DFT results

According to r²SCAN, cristobalite-type BAsO4 [I-4] (at 3 GPa) has a calculated E_g (direct) of 5.845 eV.

At the PET-OMAD-S (machine-learned potential) level, orthorhombic CaCl2 [Pnnm] shows an average volume per atom of 27.7 Å³/atom. Experiment gives CaCl2 (Pnnm) a volume of 28.09 Å³/atom (diffraction).